DFT results

AlScYN3 in P3m1, uniaxially strained by +1.6% along [1-100]; AM05; theoretical band gap 0.22 eV
BeZn3O4 in I-42m, at 5 GPa; TASK; theoretical band gap 3.03 eV
K2Se in Pnma; LDA; theoretical band gap 1.77 eV
Au4Rb4Se3S in Imm2; r2SCAN50; theoretical band gap 5.13 eV
AgPbAsO4 in P-1; DD-RSH-CAM; theoretical band gap 4.58 eV
CdCs2S2 in Ibam; HSE06; theoretical band gap 3.31 eV
TiCoPtGa in I-4m2, at 2 GPa; HSE06; theoretical band gap 0.00 eV
Be4Cd2S5Se in R3m; LDA+U; theoretical band gap 1.79 eV
Pt2Co3Al in P2/m; PBEsol; theoretical band gap 0.00 eV
LaScZn4 in P6/mmm; HSE06; theoretical band gap 0.00 eV
Cs2AgAlCl6 in Fm-3m, on the lattice of Cs2KAlCl6; M08-SO; theoretical band gap 6.51 eV
AuRb5O2Te in P4/mmm; WC; theoretical band gap 1.39 eV
CoCaOS in Cmc2_1; HISS; theoretical band gap 4.07 eV
BiNa2LiBr6 in R3; PBEsol+D3(BJ); theoretical band gap 3.38 eV
GaAlAg2Se2Te2 in C2; r2SCAN+D3(BJ)-ATM; theoretical band gap 1.23 eV
NaSbTe2 in R-3m; HSE06; theoretical band gap 1.13 eV; vs measured: NaSbTe2 (alloy, Fm-3m): band gap = 0.47 eV
InAlSb2 in P-4m2, +1% biaxial strain in the (001) plane; PBEsol+D3; theoretical band gap 0.39 eV
ordered Sc0.75Al0.25N in I4/mmm; r2SCANh; theoretical band gap 1.39 eV
Pb2GeSn in Pmm2, at 4.5 GPa; HSE06; theoretical band gap 0.00 eV
Ga2AsPS6Se2 in P1; HSE06; theoretical band gap 2.56 eV
BiTeF in P3m1; HLE16; theoretical band gap 1.68 eV
CaLaZnIn in F-43m; AM05; theoretical band gap 0.00 eV
Al5BN6 in P31m, uniaxially strained by +3% along [0001]; PBEsol; theoretical band gap 4.33 eV
C2INO in P-1, pressurized to 2 GPa; HSE06+D3; theoretical band gap 2.77 eV
AgCd2InS4 in I-42m, -4.5% biaxial strain in the (001) plane, other dimensions held; DD-r2SCANH; theoretical band gap 2.34 eV
tetragonal SrTiO3 in I4/mcm, +2.4% shear strain between [110] and [001]; DD-RSH-CAM; theoretical band gap 4.39 eV; vs measured: unstrained SrTiO3 (perovskite, I4/mcm): band gap = 3.26 eV (single crystal, 3 K, optical absorption)
BiFr4AsSb4 in Fmm2; HSE06; theoretical band gap 0.68 eV
VS2 in R-3m; HSE06+D3(BJ) (remark: doubtful); theoretical band gap 0.26 eV
MgHg7SSe7 in P3m1; B3PW91; theoretical band gap 0.28 eV
SnGeSi4 in P3m1, pressurized to 2 GPa; PBE0; theoretical band gap 1.33 eV
KH2I in P21/m; rVV10; theoretical band gap 4.15 eV
Zn2AgCu2Ca in P-3m1; HSE06; theoretical band gap 0.00 eV